Computed values

TaVGe (P-62m), Sn substituting for V, 1 in 9
functional: HSE
DOS near E_F (about ±0.4 eV): 0.283 states/eV per atom
spin polarization ratio near the Fermi energy: -3.74 %
total spin magnetic moment of the cell: 9.734 μB
highest spin moment of any atom: 1.753 μB

monoclinic NbTa2Se6H3 (Cm)
functional: r²SCAN+rVV10
remark: doubtful: it includes the strain energy of another functional's geometry
mixing enthalpy with respect to R3m TaSe2H and R3m NbSe2H: -0.632 meV/atom

orthorhombic SiGe (Pmma), substitutional Ga on the Si site (GaSi) (site 3 of 3), 1 out of 24
functional: GFN1-xTB (tight binding)
calculated energy separation between the highest filled and lowest empty states: 0.000 eV

scheelite-type LuVO4 (I41/a)
functional: optB86b-vdW
calculated largest gap near E_F: 2.696 eV
calculated energy separation between the highest filled and lowest empty states: 2.696 eV
measured: LuVO4 (I41/amd): band gap 3.87 eV (luminescence excitation spectra)

hexagonal Ni3N (P6_322)
functional: HSE
calculated energy band gap: 0.00 eV

tetragonal Al2Mo5Ti (P-4m2), neutral Al-on-Ti antisite (AlTi), 32-atom supercell, elemental reference states
functional: r²SCAN
E_form: 1.02 eV

Ti4SiC2As (P-6m2)
functional: SevenNet-l3i5 (machine-learned potential)
K_0: 139 GPa

rhombohedral NiPd2Co (R3m)
functional: PET-OMat-S (machine-learned potential)
lowest ω_opt(Γ) (< 0 if imaginary): 46.14 cm⁻¹

(100)-oriented tetragonal CuRh3Mg4 surface (I4/mmm), 10.9 Å slab
functional: r²SCAN
calculated energy band gap: 0.00 eV

Al2AsSb (Cm), Sn substituting for Sb (site 1 of 3), 1 in 8
functional: r²SCAN
energy of substitution: 0.68 eV

Zn2HgS3, (11-20)-oriented slab, about 8 Å thick, orientation given in the ordered crystal's axes, with selenium in place of the outermost sulfur
functional: GGA-PBEsol
calculated energy band gap: 1.61 eV

tetragonal AgAuCa6 (I4/mmm)
functional: HSE
remark: doubtful: it includes the strain energy of another functional's geometry
formation enthalpy: -0.25 eV atom⁻¹

orthorhombic InAgSe2 (Fdd2)
functional: GGA-PBEsol
calculated energy band gap: 0.00 eV
measured: InAgSe2 (I-42d): band gap 1.18 eV

Ba2Pt3PdGe4 (P-4m2), neutral Pt vacancy (4-fold site), 30-atom cell, from the pure elements
functional: PET-OMat-S (machine-learned potential)
E_form: 1.31 eV

MgHf2In3 (Cmmm), (100) surface, 6.2 Å film
functional: GGA-PBEsol
surface energy per unit area: 1.52 J/m2

monoclinic RhSbS3 (P2_1/m), nanosheet, 2 layers thick
functional: r²SCAN+D3(BJ)+SOC
calculated minimum direct band gap: 0.653 eV

Cr2Rh3Pt4 (C2/m), (100) surface, 8.1 Å film
functional: vdW-DF-cx
remark: not the ground state; doubtful
E_vac − E_F: 4.41 eV

NaLa2RuO6 (P21/c)
functional: SCAN+rVV10
remark: not the ground state
highest spin moment of any atom: 2.016 μB
measured: ordered moment 1.87 μB (monoclinic double perovskite, for Ru, 4 K, neutron powder diffraction)

(11-20)-oriented trigonal PdRh surface (P3m1), 6.8 Å slab
functional: GGA-PBEsol
calculated energy band gap: 0.00 eV

tetragonal AgPd3Ba2Sb4 (P-4m2), neutral Pd vacancy (VPd) (4-fold site), 30-atom supercell, elemental reference states
functional: r²SCAN
E_form: 0.91 eV

trigonal Ga2Pt2CaBa (P-3m1), neutral Ca-on-Ga antisite (CaGa), 24-atom supercell
functional: OFR2
DOS near E_F (about ±0.4 eV): 0.586 states/eV per atom

(100)-oriented orthorhombic CdPb2S3 surface (Imm2), 6.3 Å slab
functional: r²SCAN
average nearest-neighbor distance ⟨d_NN⟩: 2.714 Å
slab thickness d between the centres of the outermost atoms: 4.041 Å
separation of the closest pair of atoms: 2.571 Å

LaI3 (Cmcm), sheet, 3 layers
functional: r²SCAN+D4
conduction band minimum below the vacuum level: 3.89 eV

MgCuSb (P63mc), (10-10) surface, 15.0 Å film
functional: r²SCAN
E_vac − E_F: 4.42 eV